DFT results

WC-type TaN; PET-MAD-S 1.6 (machine-learned potential) (remark: without LO-TO splitting); highest-frequency Γ mode without LO–TO splitting: 502 cm^-1
tetragonal BaAl2HfO6 (P4/mmm, No. 123), under 20 GPa pressure; PET-MAD-S 1.6 (machine-learned potential) (remark: without LO-TO splitting); highest-frequency Γ mode without LO–TO splitting: 959 cm^-1
rhombohedral MgZn2O3 (R3, No. 146), under 5 GPa pressure; PBEsol (remark: without LO-TO splitting); highest-frequency Γ mode without LO–TO splitting: 588 cm^-1
tetragonal GaBP2 (P-4m2, No. 115); r2SCAN (remark: without LO-TO splitting); highest-frequency Γ mode without LO–TO splitting: 680 cm^-1
orthorhombic GeHfO4 (Cmmm, No. 65); SevenNet-0 (machine-learned potential) (remark: without LO-TO splitting); highest-frequency Γ mode without LO–TO splitting: 767 cm^-1
Pb2ZrSnSe6 (Cm); MACE-MPA-0 (machine-learned potential) (remark: without LO-TO splitting); highest-frequency Γ mode without LO–TO splitting: 259 cm^-1
tetragonal Cu2CdZnO4 (P4/mmm, No. 123); SevenNet-l3i5 (machine-learned potential) (remark: without LO-TO splitting); highest-frequency Γ mode without LO–TO splitting: 562 cm^-1
VS2, 2D sheet, fixed TaS2 cell; PBEsol (remark: without LO-TO splitting); highest-frequency Γ mode without LO–TO splitting: 372 cm^-1
LaB6 (Pm-3m); PBE (remark: without LO-TO splitting); highest-frequency Γ mode without LO–TO splitting: 1259 cm^-1; vs experiment: highest zone-centre phonon 1234 cm⁻¹ (powder, Raman scattering)
trigonal GeSSe (P3m1, No. 156); PBE+D3(BJ) (remark: without LO-TO splitting); highest-frequency Γ mode without LO–TO splitting: 353 cm^-1
monoclinic TiNbMo2 (P2/m, No. 10); PET-OMAD-S (machine-learned potential) (remark: without LO-TO splitting); highest-frequency Γ mode without LO–TO splitting: 263 cm^-1
tetragonal Mg2PdAg (P4/mmm, No. 123), +3.6% (110) biaxial strain, out-of-plane dimension fixed; PET-OMat-S (machine-learned potential) (remark: without LO-TO splitting); highest-frequency Γ mode without LO–TO splitting: 239 cm^-1
orthorhombic Pt2GeSi (Pmc21, No. 26); PET-OMat-S (machine-learned potential) (remark: without LO-TO splitting); highest-frequency Γ mode without LO–TO splitting: 369 cm^-1
calcite-type ScBO3, sheared by +1.2% between the [0001] and [1-100] axes; PBEsol (remark: doubtful: differences from other cells or methods may come from unequal k-meshes, smearings or other settings; without LO-TO splitting); highest-frequency Γ mode without LO–TO splitting: 1217 cm^-1
cubic Sr7CaHf8O24 (Pm-3m, No. 221); MACE-MPA-0 (machine-learned potential) (remark: without LO-TO splitting); highest-frequency Γ mode without LO–TO splitting: 836 cm^-1
monoclinic CdHg2Zn3Se6 (Cm, No. 8); SevenNet-l3i5+D3(BJ) (machine-learned potential) (remark: without LO-TO splitting); highest-frequency Γ mode without LO–TO splitting: 211 cm^-1